Calculations on Tl$_2$Ni$_2$O$_7$ (space group C2) with r2SCAN+U yield a net spin moment of 0.00 Bohr magnetons per atom.
Calculations on BaCN$_2$ (space group Pnma) with r2SCAN+rVV10 yield a pressure coefficient of the mean refractive index of 16.95 10⁻³ per GPa, a highest photoelastic stress coefficient of 48.7 per TPa, a maximum acousto-optic figure of merit M$_2$ for longitudinal waves of 41.23 10⁻¹⁵ s³/kg and a largest Brillouin scattering figure of merit n⁷p²/ρv of 893 10⁻⁹ m² s/kg.
Calculations on Ni$_3$Sb (space group Pm-3m) with r2SCAN, at 300 K with vibrations yield a r2SCAN volume at 300 K including vibrational effects of 12.76 Å3/atom. In experiments on Ni3Sb (Pmmn), the volume is 13.02 Å³/atom (diffraction).
With PBEsol, we obtain for ScWC2 (space group I41/amd) a formation enthalpy of -0.44 eV atom⁻¹.
With GW (G0W0@r2SCAN), we obtain for B3ON2F (space group Pmmn) (start: r²SCAN) a calculated bandgap energy of 7.73 eV.
With r2SCAN, we obtain for TlNpO$_4$ (space group P2$_1$/c) a shear modulus of 23 GPa and a Young's modulus (Y) of 58 GPa.
With r2SCAN+rVV10, we obtain for trigonal Mg$_3$Bi$_2$ a net spin moment of 0.00 Bohr magnetons per atom.
Calculations on MgGa$_2$SiAs$_4$ (space group Pmn2$_1$) with r2SCAN+rVV10 yield a ρ of 4.45 g/cc, an energy relative to competing phases of 17 meV atom⁻¹ and an atomisation energy per atom of 3.53 eV atom⁻¹.
Calculations on Cr$_2$TiV$_2$O$_{10}$ (space group Pm) with r2SCAN+U yield a shear modulus of 69 GPa and a Young's modulus (Y) of 174 GPa.
Calculations on an Ag$_2$SnTeSe$_2$(100) slab (space group Cmc2$_1$) with r2SCAN+rVV10 yield an E$_{surf}$ of 0.28 J m⁻².
With r2SCAN, we obtain for LiMn$_3$AsTe$_3$ (space group R3m) a shear modulus of 8 GPa and a Young's modulus (Y) of 21 GPa.
Calculations on BaCu$_2$O$_4$ (space group Cmmm) with r2SCAN+U yield a ρ of 4.90 g/cc and an energy relative to competing phases of 18 meV atom⁻¹.
Calculations on Ni$_{11}$O$_{18}$ (space group C2/m) with r2SCAN+U yield an incompressibility of 76 GPa.
With r2SCAN, we obtain for the (10-10) surface of Zn2GeO4 (space group R-3) an E$_{surf}$ of 1.12 J m⁻².
Calculations on Ca$_2$Pd$_6$Be (space group Fm-3m) with r2SCAN yield a net spin moment of 0.00 Bohr magnetons per atom.
With r2SCAN, we obtain for VMnFe5Co (space group C2/m) a net spin moment of 1.87 Bohr magnetons per atom.
Calculations on SrFe$_2$O$_4$ (space group P2$_1$/c) with HSE06 yield a calculated bandgap energy of 4.32 eV.
Calculations on CoGa$_2$ (space group Fm-3m) with r2SCAN, from the optical spectrum yield a ħω_p (Drude) of 6.29 eV.
With HSE06, we obtain for Sr$_2$SnAsF$_3$ (space group P3m1) a calculated bandgap energy of 2.40 eV.
Calculations on SnGeTe$_2$ (space group Fd-3m) with HSE06 with spin-orbit coupling yield a HSE06 direct–fundamental gap difference including SOC of 0.00 eV and a decrease in the HSE06 bandgap on including SOC of 0.24 eV.
Calculations on V$_2$O$_5$ (space group Cc) with r2SCAN+U yield a cell volume per atom of 13.5 Å3/atom. In experiments on V2O5 (Pmmn), the volume is 12.65 Å³/atom (diffraction).
Calculations on Sr$_2$Cu$_7$O$_9$ (space group P4$_2$/mmc) with HSE06 yield a maximum on-site magnetic moment of 0.69 μB and a magnetisation μ$_{0M}$ of 0.11 T.
Calculations on Hf$_2$BAs (space group P6$_3$/mmc) with r2SCAN yield a cell volume per atom of 16.8 Å3/atom.
Calculations on Li2CrO3 (space group C2/m) with r2SCAN+U yield a formation enthalpy of -2.23 eV atom⁻¹.
Calculations on UV(BO$_3$)$_2$ (space group R-3) with r2SCAN+U yield an incompressibility of 148 GPa.
Calculations on CaGa$_2$Te$_4$ (space group R-3m) with HSE06+D3 yield a net spin moment of 0.00 Bohr magnetons per atom.
Calculations on the (01-12) surface of Gd2Mn2Ni5Cu3 (space group R3m) with r2SCAN yield an E$_{surf}$ of 1.65 J m⁻².
Calculations on Hf2Mn3Co (space group P4332) with r2SCAN yield a mean linear thermal expansion coefficient at 300 K within the full quasi-harmonic approximation (r2SCAN) of 9.8 ppm/°C, a proportion of the positive part of the thermal expansion coefficient α at 300 K cancelled by phonons with Grüneisen parameter γ < 0, from the r2SCAN functional of 0.00 % and a r2SCAN-estimated thermal pressure coefficient αK_T at high temperature of 3.36 MPa/K.
Calculations on Ca$_2$Mg$_2$N (space group R-3m) with vdW-DF3-opt2 yield a cell volume per atom of 23.5 Å3/atom.
Calculations on Zr$_2$CN (space group P4/mmm) with r2SCAN yield a phonon-limited electrical resistivity at 300 K in the lowest-resistivity direction of 12.78 μΩ-cm, a resistivity anisotropy ρ$_{max}$/ρ$_{min}$ of 1.18, a phonon contribution to the resistivity at 77 K (Ziman formula, r2SCAN meta-GGA) of 1.01 μΩ-cm, a phonon-limited (1/ρ)(dρ/dT) at T = 300 K from r2SCAN of 0.467 % per K, a Drude relaxation time at 300 K (r2SCAN) of 9.0 fs and a plasma energy ħω_p (r2SCAN) of 6.18 eV.
With r2SCAN, we obtain for W$_3$IrC$_2$ (space group P-6m2) a net spin moment of 0.00 Bohr magnetons per atom.
With r2SCAN, we obtain for the (001) surface of Sc2Zr (space group Cmcm) an E$_{surf}$ of 1.37 J m⁻².